Task: estimate the r2SCAN result for TiKO$_{2}$ (R$\bar{3}$m).
Answer: volume per atom 12.6 Å^3/atom

Q: What does r2SCAN give for Nb4Al (Fmmm)?
A: The volume per atom is 17.6 Å^3/atom.

Q: What does r2SCAN give for SnIrI5 (P21)?
A: The volume per atom is 42.5 Å^3/atom.

Q: What does r2SCAN+rVV10 give for Ta$_{16}$RbSi$_{4}$Te$_{16}$ (P4/m)?
A: The volume per atom is 28.0 Å^3/atom.

Q: What does r2SCAN give for Nb$_{9}$Rb$_{4}$O$_{16}$ (C2/m)?
A: The volume per atom is 14.1 Å^3/atom.

Task: estimate the r2SCAN+rVV10 result for Mo$_{2}$Ta$_{5}$Pd$_{2}$N$_{6}$ (P6$_{3}$/mmc).
Answer: volume per atom 11.5 Å^3/atom

Q: What does r2SCAN give for CsLaCu4As4 (P4/mmm)?
A: The volume per atom is 21.2 Å^3/atom.

Q: What does r2SCAN give for LiRuAl2 (P4/mmm)?
A: The volume per atom is 13.9 Å^3/atom.

Q: What does r2SCAN give for Bi2CdO6 (P321)?
A: The volume per atom is 13.9 Å^3/atom.
Experiment gives Bi2CdO6 (P321) a volume of 13.93 Å³/atom (diffraction).

Q: What does r2SCAN give for Y$_{3}$NaSi$_{4}$ (Pmmn)?
A: The volume per atom is 22.1 Å^3/atom.

Q: What does r2SCAN give for Pt$_{7}$IrSi$_{2}$ (Pmm2)?
A: The volume per atom is 15.4 Å^3/atom.

Q: What does r2SCAN give for SrIBr (P$\bar{3}$m1)?
A: The volume per atom is 43.3 Å^3/atom.

Task: estimate the r2SCAN+U result for Al$_{3}$CuO$_{6}$ (R3).
Answer: volume per atom 8.8 Å^3/atom

Task: estimate the r2SCAN result for In$_{3}$Cu$_{3}$Pd$_{4}$Ni$_{2}$ (P$\bar{1}$).
Answer: volume per atom 14.5 Å^3/atom

Q: What does r2SCAN give for Ir$_{2}$Os$_{2}$Th$_{3}$Si$_{4}$ (Immm)?
A: The volume per atom is 19.2 Å^3/atom.

Task: estimate the r2SCAN result for Zr$_{5}$Sb$_{3}$N (P6$_{3}$/mcm).
Answer: volume per atom 19.7 Å^3/atom